Relaxed structures from a DFT study of C on Ba's site in BaTiO3 (P4mm)

They can include metastable forms and reference structures, such as a clean host or a free molecule. Learned potentials proposed many of the starting structures, and made any amorphous part.

A periodic cell (Ba11CO36Ti12, charge +2), relaxed in r2SCAN:
60
Lattice="-3.972 -7.944 -4.1134 3.972 -7.944 4.1134 -7.944 3.972 4.1134" pbc="T T T"
Ti -5.827 -6.039 -2.234
O -2.046 -11.88 -1.993
O -3.959 -9.904 -2.014
O -5.985 -7.91 -1.997
O -3.939 -5.934 -1.989
O -1.968 -3.973 -2.006
Ba -0.041 -11.851 0.011
Ba -7.897 -7.954 -0.022
Ba -3.997 -7.959 -0.03
Ba -7.951 -3.981 0.004
Ba -3.994 -4.013 0
Ba -0.005 -4.042 0.035
O -2.021 -2.026 0.049
O -1.988 -13.858 0.085
O -9.866 -5.998 0.096
O -5.951 -5.96 0.135
O -1.973 -5.98 0.126
O -5.95 -1.972 0.119
O -2.02 -9.902 0.15
O -5.954 -9.986 0.277
Ti -1.957 -1.975 1.846
Ti -2.014 -6.012 1.946
Ti -10.035 -5.872 1.898
Ti -6.009 -5.927 1.949
Ti -9.972 -2.086 1.89
Ti -5.984 -2.034 1.938
Ti -2.108 -9.978 1.988
O -3.978 -13.804 2.116
O -1.937 -11.879 2.118
Ti 1.849 -10.101 2.05
O 0.049 -9.829 2.132
Ti -6.082 -9.748 2.091
O -7.936 -9.642 2.123
O -7.896 -5.967 2.131
O -3.927 -5.922 2.114
O -9.871 -3.968 2.116
O -5.956 -3.95 2.091
O -1.918 -3.928 2.087
O -7.913 -1.969 2.102
O -3.94 -1.957 2.078
O -5.939 0.01 2.133
O -4.001 -10.018 2.169
O -5.881 -7.898 2.165
O -2.009 -7.915 2.162
O 0.088 -6.061 2.151
Ba -3.939 -3.895 3.885
Ba -3.955 -7.909 4.109
Ba 0.039 -7.942 4.098
Ba -7.958 -3.973 4.097
Ba -0.023 -3.95 4.08
O -5.927 -9.899 4.203
O -5.923 -2.044 4.322
O -5.879 -5.858 4.358
O -2.028 -5.87 4.381
Ti -1.817 -6.116 6.179
Ti -5.915 -1.802 6.16
O -3.952 -5.891 6.49
C -3.959 -4.583 6.616
O -5.121 -4.038 6.557
O -2.788 -4.04 6.561

A periodic cell (Ba25CO78Ti26, charge +2), relaxed in r2SCAN with forces of up to 0.10 eV/Å left:
130
Lattice="11.9159 3.972 0 0 11.9159 -4.1134 3.972 0 12.3402" pbc="T T T"
Ti 1.917 9.998 -2.215
Ti 9.957 13.969 -2.22
Ti 5.931 9.914 -2.143
Ti 9.908 10.011 -2.142
O 1.988 7.932 -2.001
O 6.012 7.917 -1.988
O 4.001 9.911 -1.998
O 7.965 9.947 -1.99
O 11.932 9.902 -1.991
O 2.02 11.913 -2.006
O 5.96 11.915 -2.004
O 9.958 11.909 -2.004
O 7.965 13.901 -2.003
O 11.927 13.873 -2.007
Ba 3.975 11.912 -0.058
Ba 3.988 3.993 0.02
Ba 7.944 3.976 0.031
Ba 3.976 7.943 -0.022
Ba 7.934 7.951 0.002
Ba 11.913 7.993 0.034
Ba 7.961 11.931 -0.033
Ba 11.915 11.918 -0.008
O 2.009 2.023 0.077
O 5.962 1.984 0.118
O 1.996 5.976 0.128
O 5.966 5.965 0.133
O 9.919 5.994 0.08
O 1.979 9.933 0.111
O 5.968 9.926 0.112
O 9.926 9.942 0.124
O 9.947 13.915 0.138
Ti 1.927 1.944 1.888
Ti 9.995 5.91 1.883
Ti 1.977 9.906 1.925
Ti 5.965 9.914 1.931
Ti 5.95 1.98 1.959
Ti 2.002 5.936 1.968
Ti 5.988 5.952 1.972
Ti 9.934 9.915 1.965
Ti 9.936 13.896 1.964
O 3.978 1.987 2.094
O 1.978 3.988 2.098
O 5.972 3.981 2.111
O 9.91 3.976 2.108
O 3.971 5.975 2.13
O 7.947 5.965 2.105
O 11.92 5.991 2.125
O 1.996 7.98 2.141
O 5.959 7.971 2.142
O 9.94 7.962 2.103
O 3.98 9.947 2.101
O 7.933 9.936 2.133
O 11.914 9.957 2.126
O 5.975 11.935 2.087
O 9.918 11.937 2.127
O 11.929 13.911 2.135
Ba 3.977 11.974 3.888
Ba 3.965 3.948 4.054
Ba 7.968 3.968 4.078
Ba 11.905 3.974 4.061
Ba 3.978 7.942 4.071
Ba 7.99 7.913 4.057
Ba 11.914 7.935 4.08
Ba 7.954 11.922 4.066
Ba 11.901 11.912 4.064
O 1.974 1.986 4.228
O 5.969 1.996 4.216
O 5.968 5.951 4.24
O 13.906 9.926 4.247
O 9.94 5.956 4.255
O 9.932 9.936 4.257
O 9.914 13.898 4.272
O 5.907 10.017 4.377
O 13.969 13.991 4.382
Ti 5.976 1.958 6.039
Ti 13.882 5.921 6.04
Ti 5.985 5.868 6.072
Ti 9.939 5.939 6.078
Ti 13.945 9.84 6.079
Ti 10.024 9.924 6.097
Ti 9.814 13.879 6.111
O 3.98 2.008 6.197
O 7.934 2.011 6.226
O 5.957 3.978 6.235
O 9.939 3.987 6.247
O 13.894 3.99 6.204
O 3.975 5.977 6.224
O 7.937 5.961 6.236
O 11.926 5.981 6.238
O 5.965 7.945 6.234
O 9.909 7.967 6.24
O 13.909 7.952 6.24
Ti 6.124 9.749 6.176
O 11.925 9.928 6.234
O 13.91 11.915 6.239
Ti 13.749 13.723 6.182
O 7.93 10.027 6.253
O 9.974 11.921 6.253
O 11.947 13.986 6.258
O 3.983 9.984 6.488
C 3.981 11.29 6.616
O 5.146 11.833 6.563
Ba 3.974 3.986 8.183
Ba 7.941 3.961 8.218
Ba 11.9 3.968 8.197
Ba 11.921 7.928 8.226
Ba 3.979 7.906 8.274
Ba 8.002 7.9 8.258
O 6.028 9.873 8.316
Ba 7.939 11.917 8.265
Ba 11.878 11.884 8.265
O 13.851 13.851 8.312
O 9.954 5.937 8.377
O 13.922 5.883 8.445
O 5.968 5.959 8.354
O 9.934 9.914 8.353
O 13.91 9.93 8.351
O 5.952 1.914 8.456
Ti 9.939 5.923 10.216
Ti 5.961 6.04 10.2
Ti 5.845 2.167 10.287
O 3.977 2.257 10.329
Ti 13.955 6.132 10.276
O 13.842 7.951 10.347
O 7.913 1.868 10.379
O 9.887 3.945 10.372
O 6.03 3.984 10.355
O 11.986 5.823 10.381
O 7.967 5.969 10.351
O 14.733 3.889 10.677

A periodic cell (Ba11CO36Ti12, charge +2), relaxed in HSE06 with forces of up to 0.10 eV/Å left:
60
Lattice="-3.972 -7.944 -4.1134 3.972 -7.944 4.1134 -7.944 3.972 4.1134" pbc="T T T"
Ti -5.821 -6.048 -2.252
O -2.051 -11.872 -1.994
O -3.955 -9.894 -2.019
O -5.991 -7.896 -1.997
O -7.965 -5.859 -1.986
O -3.94 -5.937 -1.988
O -1.975 -3.977 -2.009
Ba -0.063 -11.831 0.01
Ba -3.998 -7.965 -0.032
Ba -0.019 -7.945 -0.019
Ba -0.016 -4.056 0.027
Ba -7.94 -3.983 -0.008
Ba -3.997 -4.024 -0.01
O -1.989 -13.849 0.106
O -9.854 -6 0.113
O -5.947 -1.975 0.139
O -2.032 -2.039 0.063
O -2.026 -9.898 0.18
O -5.949 -5.959 0.169
O -1.966 -5.989 0.154
O -5.957 -9.976 0.318
Ti -1.975 -1.984 1.822
Ti -2.03 -6.031 1.938
Ti -10.059 -5.857 1.868
Ti -6.023 -5.922 1.947
Ti -9.984 -2.09 1.862
Ti -5.999 -2.036 1.917
Ti 1.846 -10.12 2.033
Ti -2.122 -9.991 1.979
O -1.929 -11.867 2.125
O 0.069 -9.83 2.136
Ti -6.104 -9.723 2.088
O -7.935 -9.603 2.141
O -7.874 -5.955 2.14
O -3.911 -5.914 2.121
O -9.864 -3.961 2.108
O -5.947 -3.945 2.093
O -1.911 -3.917 2.087
O -7.9 -1.976 2.101
O -3.929 -1.96 2.08
O -5.933 0.011 2.131
O -3.982 -10.013 2.19
O -5.876 -7.896 2.174
O -2.004 -7.909 2.174
O 0.106 -6.056 2.162
Ba -3.929 -3.889 3.87
Ba -3.955 -7.911 4.091
Ba 0.034 -7.944 4.087
Ba -0.032 -3.943 4.069
Ba -3.925 -0.014 4.074
O -5.919 -9.9 4.217
O -5.879 -5.868 4.375
O -2.022 -5.879 4.397
O -5.917 -2.034 4.351
Ti -5.924 -1.771 6.143
Ti -1.81 -6.13 6.161
O -3.951 -5.906 6.491
O -5.102 -4.064 6.532
O -2.8 -4.066 6.535
C -3.956 -4.608 6.591

A periodic cell (Ba11CO36Ti12, charge +2), relaxed in DD-RSH-CAM:
60
Lattice="-3.972 -7.944 -4.1134 3.972 -7.944 4.1134 -7.944 3.972 4.1134" pbc="T T T"
Ti -5.824 -6.051 -2.264
O -2.052 -11.85 -1.99
O -3.956 -9.894 -2.032
O -5.99 -7.894 -2.014
O -7.965 -5.873 -1.983
O -3.946 -5.937 -2.003
O -1.979 -3.99 -2.016
Ba -0.075 -11.81 0.008
Ba -4.004 -7.969 -0.037
Ba -0.018 -7.938 -0.018
Ba -0.018 -4.068 0.022
Ba -7.935 -3.986 -0.01
Ba -3.999 -4.029 -0.014
O -2.034 -2.049 0.05
O -1.997 -13.843 0.103
O -9.854 -6.005 0.11
O -5.942 -1.976 0.137
O -2.031 -9.887 0.198
O -5.944 -5.961 0.184
O -1.968 -5.989 0.161
O -5.959 -9.979 0.359
Ti -1.976 -1.986 1.797
Ti -2.026 -6.03 1.935
Ti -10.067 -5.85 1.855
Ti -9.997 -2.09 1.851
Ti -6.001 -2.034 1.903
Ti 1.846 -10.129 2.038
Ti -2.123 -9.987 1.987
Ti -6.022 -5.914 1.951
O -1.939 -11.868 2.123
O 0.074 -9.838 2.137
Ti -6.112 -9.702 2.113
O -7.867 -5.939 2.136
O -3.898 -5.914 2.124
O -9.871 -3.957 2.098
O -5.937 -3.938 2.095
O -1.911 -3.902 2.085
O -7.896 -1.98 2.091
O -3.916 -1.959 2.071
O -5.928 -0.004 2.13
O -3.969 -9.993 2.202
O -7.939 -9.606 2.16
O -5.884 -7.883 2.183
O -1.995 -7.897 2.175
O 0.111 -6.031 2.168
Ba -3.927 -3.88 3.867
Ba -3.952 -7.904 4.089
Ba 0.032 -7.939 4.073
Ba -0.042 -3.932 4.077
Ba -3.918 -0.02 4.072
O -5.921 -9.902 4.211
O -5.881 -5.876 4.387
O -2.019 -5.886 4.412
O -5.908 -2.025 4.374
Ti -1.808 -6.144 6.167
Ti -5.922 -1.744 6.153
O -3.948 -5.935 6.487
O -5.091 -4.105 6.524
O -2.812 -4.102 6.531
C -3.955 -4.646 6.583
